DFT results

GW (G0W0 from r²SCAN) gives the neutral point defect Ga_In in InGa3N4 [Pmm2, no. 25] (32-atom supercell) a calculated largest gap near EF of 2.029 eV and a calculated electronic gap between occupied and empty levels of 2.029 eV. Experiment gives InGa3N4 (alloy, P63mc) a band gap of 2.55 eV (film, 105 nm, 295 K, optical transmission). r2SCAN gives Hg3AsS4Br [P6_3mc, no. 186] a calculated largest gap near EF of 1.807 eV and a calculated electronic gap between occupied and empty levels of 1.807 eV. As measured, it has a band gap of 2.43 eV (optical absorption). r2SCAN gives the point defect Cd_Hg (site 1 of 2) in Hg2GeTe4 [I-4, no. 82] (1/10 substitution) a calculated largest gap near EF of 0.517 eV and a calculated electronic gap between occupied and empty levels of 0.517 eV. In experiments on undoped Hg2GeTe4 (I-4), the band gap is 0.4 eV (polycrystal, Goldsmid-Sharp estimate from the measured Seebeck maximum). SG4 predicts that the neutral point defect Vac_S (site 5 of 5) in a sheet of Pt3TeS5 (27-atom supercell) has a calculated largest gap near EF of 0.470 eV and a calculated electronic gap between occupied and empty levels of 0.470 eV.